Ruddlesden–Popper Sr4V3O10
functional: r²SCAN
V/N: 12 A^3/atom

cubic ZnTeO4 [F-43m, #216]
functional: HSE
calculated electronic band gap: 3.9 eV

trigonal La3PN5 [P3m1, #156]
functional: HSE
calculated direct band gap: 2.20 eV
calculated band gap including spin-orbit coupling: 1.86 eV

tetragonal Fe2MnGa [I4/mmm, #139], (110) surface
functional: r²SCAN
γ_surf: 1.8 J/m2

rhombohedral LiErS2 [R-3m, #166]
functional: r2SCAN+rVV10
V/N: 20 A^3/atom

tetragonal TaMn2Pt9 [P4/mmm, #123]
functional: r²SCAN
enthalpy of formation: -0.6 eV per atom

defect chalcopyrite HgGa2S4 [I-4, #82]
functional: HSE
calculated electronic band gap: 2.7 eV
expt.: band gap = 2.84 eV

Ta3GaN [Pm-3m]
functional: r²SCAN
ρ: 13.89 g/cm^3
energy above the lowest-energy combination of other phases: 401 meV/atom
cohesive energy (E_coh): 6.67 eV per atom
electronic density of states at the Fermi level N(EF): 1.17 per eV per atom

YFeH4 [Cmcm]
functional: r2SCAN+rVV10
maximum on-site magnetic moment: 0.83 Bohr magnetons
saturation magnetic polarisation Js: 0.24 T
min(E_non-FM) − EFM: 8 meV per magnetic atom

Fe5Ge2 [R-3m]
functional: r2SCAN+rVV10
magnetization M: 1.7 μB per atom

orthorhombic Sr2CaO3 [Fddd, #70], (103) surface
functional: r²SCAN
γ_surf: 0.7 J/m2

B2 FeCo [Pm-3m, #221], double counting: fixed, bands: r2scan, kelvin: 600
functional: r2SCAN+DMFT at 600 K with a fixed double counting
magnetic-ion contribution to the states at the poorer edge of the DMFT gap (0 if there is no gap or a wide band sets it): 0.00 %
mean long-time local moment on iron in dynamical mean-field theory: 2.37 Bohr magnetons

monoclinic ThNb2C2 [C2/c, #15], (10-1) surface
functional: r²SCAN
γ_surf: 1.5 J/m2

orthorhombic Ba2InGaO5 [Imma, #74]
functional: HSE
calculated direct band gap: 2.91 eV

monoclinic Cu11Mn13O32 [C2/m, #12]
functional: r2SCAN+U
ρ: 5.54 g/cm^3
energy above the lowest-energy combination of other phases: 20 meV/atom
electronic density of states at the Fermi level N(EF): 0.02 per eV per atom

Sb4Te3 [R-3m]
functional: r2SCAN+rVV10
shear modulus of elasticity: 22 GPa
elastic modulus (E): 54 GPa